DFT results

formula	space group	case	method	remark	result	observed
C20H20F6O4PS12	P-1, no. 2	uniaxially strained by -0.75% along [010]	r2SCAN+D3(BJ)	-	average volume per atom 11.7 Å³/atom	unstrained C20H20F6O4PS12 (P-1): volume 12.20 Å³/atom (293 K, diffraction)
Ti3Rh6SnPb2	Immm	-	r2SCAN+SOC	doubtful: it includes the strain energy of another functional's geometry	E_form -0.59 eV per atom	-